formula  space group  system  method  result  experiment
trigonal GaAl2N3  P-3m1  neutral vacancy on the N sublattice (V(N)) (next to 3 Al and 3 Ga), 24-atom supercell, referenced to the pure elements  DFT-PBEsol  formation energy 4.22 eV  -
cubic Ag (001)  Fm-3m  10.3 Å thin film  DFT-PBE  calculated band gap 0.00 eV  bulk Ag (Fm-3m): band gap 0 eV (a metal, no gap)